{"compound": "TaVSe5", "space_group": "I4mm", "method": "PET-MAD-S 1.6 (machine-learned potential)", "volume per atom [Å^3/atom]": 37.0}
{"compound": "CsAuTe", "space_group": "Pmma", "system": "-1.2% biaxial strain in the (001) plane", "method": "DFT (PBEsol)", "longest Au bond length in the first coordination shell [Å]": 2.616, "strain along the (001) plane normal [%]": 1.206}
{"compound": "Ge3SnTi2O9", "space_group": "P4/mmm", "method": "LAK", "hole effective mass (harmonic mean over directions) [m_0]": 1.374}
{"compound": "rhombohedral BiFeO3", "method": "HSEsol", "theoretical direct band gap [eV]": 3.303, "highest spin magnetic moment among all atomic sites [Bohr magnetons]": 3.923, "expt.": "ordered moment 4.11 μB (rhombohedrally distorted perovskite, single crystal, for Fe)"}
{"compound": "HfSn3O8", "space_group": "P-4m2", "method": "MACE-MPA-0 (machine-learned potential)", "volume per atom [Å^3/atom]": 11.6}
{"compound": "ZrS2", "system": "2D sheet", "method": "PBE0@PBE", "ionization potential (IP) [eV]": 7.35}
{"compound": "TiNbC2", "space_group": "P4/mmm", "method": "PBE+rVV10L", "DOS within ~0.2 eV of EF [states/eV per atom]": 0.328, "mean magnitude of the group velocity on the Fermi surface [10⁵ m/s]": 6.141}
{"compound": "TaVNb2O10", "space_group": "P1", "system": "-4.5% biaxial strain in the (010) plane, other dimensions held", "method": "MACE-MPA-0 (machine-learned potential)", "strain energy [meV/atom]": 57.59, "⟨σ∥⟩ (tension positive) [GPa]": -13.49}
{"compound": "TaVO5", "space_group": "P2/m", "method": "HSE06 hybrid DFT", "theoretical electronic band gap [eV]": 1.63}
{"compound": "γ-CuI", "space_group": "F-43m", "system": "-2.25% biaxial strain in the (111) plane", "method": "DFT (PBEsol)", "remark": "without LO-TO splitting", "maximum zone-center phonon frequency (no LO-TO splitting) [cm⁻¹]": 156, "expt.": "unstrained CuI (F-43m): highest zone-centre phonon 126 cm⁻¹ (300 K, inelastic neutron scattering)"}
{"compound": "rock-salt RbCl", "space_group": "Fm-3m", "method": "r2SCAN meta-GGA", "melting point [K]": 899.8, "expt.": "melting point 990 K (NaCl structure)"}
{"compound": "VPtNi", "space_group": "Imm2", "method": "DFT (PBEsol)", "longest V bond length in the first coordination shell [Å]": 2.713}
{"compound": "InGaNAs", "space_group": "I212121", "method": "DFT (PBE)", "Hill-averaged shear modulus GH [GPa]": 39.50, "Young's modulus (Voigt–Reuss–Hill average) [GPa]": 102.1, "Poisson's ratio (Hill)": 0.292, "empirically estimated Vickers hardness [GPa]": 5.965, "longitudinal sound velocity vl (polycrystalline) [km s⁻¹]": 4.795, "S-wave velocity of the polycrystalline material [km s⁻¹]": 2.599}
{"compound": "D03 Fe3Si", "method": "DFT (PBEsol)", "volume per atom [Å^3/atom]": 10.6, "expt.": "volume 11.24 Å³/atom (diffraction)"}
{"compound": "GaAlO3", "space_group": "Cm", "system": "+2% biaxial strain in the (001) plane", "method": "PBE+D3(BJ)", "theoretical direct band gap [eV]": 3.033, "expt.": "GaAlO3 (alloy, R-3c): band gap 6.45 eV (film, XPS energy-loss onset)"}
{"compound": "MgSn7O8", "space_group": "I4mm", "system": "+1.8% shear strain between [100] and [001]", "method": "MACE-MPA-0+D3(BJ) (machine-learned potential)", "strain energy [meV/atom]": 0.335, "shear stress component [GPa]": 0.332}
{"compound": "GeSe", "system": "2D sheet, +6% biaxial strain in its plane", "method": "r2SCAN meta-GGA", "average electron effective mass [m_0]": 0.30}
{"compound": "KCrAsO4", "space_group": "Pna21", "method": "PBE+U", "highest spin magnetic moment among all atomic sites [Bohr magnetons]": 3.720}
{"compound": "Cu4In3GaO8", "space_group": "P2/m", "method": "r2SCAN meta-GGA", "remark": "doubtful", "hole effective mass (harmonic mean over directions) [m_0]": 2.820}
{"compound": "Sr2ZrTiO6", "space_group": "I4/m", "method": "BLYP", "theoretical direct band gap [eV]": 2.603}
{"compound": "Cd3Ga2O5Cl2", "space_group": "I4/mmm", "method": "PBE+D3(BJ)", "volume per atom [Å^3/atom]": 14.0}
{"compound": "ordered ZrW0.5Mo0.5N2", "space_group": "Cm", "system": "+1% biaxial strain in the (001) plane", "method": "r2SCAN meta-GGA", "volume per atom [Å^3/atom]": 11.3}
{"compound": "Mo4GaSe8", "space_group": "F-43m", "system": "+0.5% biaxial strain in the (111) plane", "method": "DFT (PBEsol)", "remark": "doubtful: the cells may differ in a second way, such as a distortion that only some of them made, so their differences needn't come from the stated change", "net spin moment [Bohr magnetons per atom]": 0.07}
{"compound": "CaGa4O7", "space_group": "C2/c", "system": "-3% uniaxial strain along [001]", "method": "DFT (PBE)", "volume per atom [Å^3/atom]": 13.9, "expt.": "unstrained CaGa4O7 (C2/c): volume 13.36 Å³/atom (diffraction)"}
{"compound": "In2GaAs3", "space_group": "Cc", "method": "rSCAN", "remark": "doubtful: it includes the strain energy of another functional's geometry", "energy relative to the ordered Imm2 structure [meV/atom]": -2.382}
{"compound": "Ta2O5", "space_group": "Pbam", "method": "DFT (PBE)", "formation energy [eV atom⁻¹]": -2.75, "expt.": "Ta2O5 (phase not stated): formation enthalpy -2020 kJ/mol"}
{"compound": "Nb4SSe7", "space_group": "P3m1", "system": "-3% biaxial strain in the (0001) plane", "method": "rev-vdW-DF2", "remark": "doubtful", "DOS within ~0.4 eV of EF [states/eV per atom]": 0.682}
{"compound": "6H-Ba4Ta2O9", "space_group": "P63/m", "system": "+1.2% biaxial strain in the (0001) plane", "method": "PET-OMAD-S (machine-learned potential)", "lowest Γ-point phonon frequency excluding acoustic modes (imaginary reported as negative) [cm⁻¹]": 35.84}
{"compound": "FeCoNi2", "space_group": "Pmmm", "system": "-3% biaxial strain in the (001) plane", "method": "EAM (force field)", "volume per atom [Å^3/atom]": 10.7}
{"compound": "GeHgTe2", "space_group": "R-3m", "method": "DFT (PBE)", "lowest Γ-point phonon frequency excluding acoustic modes (imaginary reported as negative) [cm⁻¹]": 52.93}
{"compound": "La2Y2Lu2O9", "space_group": "P3m1", "system": "-1.2% uniaxial strain along [0001]", "method": "r2SCAN meta-GGA", "average lateral strain [%]": 0.312}
{"compound": "Hf6AlSiC4", "space_group": "P-6m2", "method": "TPSS", "theoretical electronic band gap [eV]": 0.00}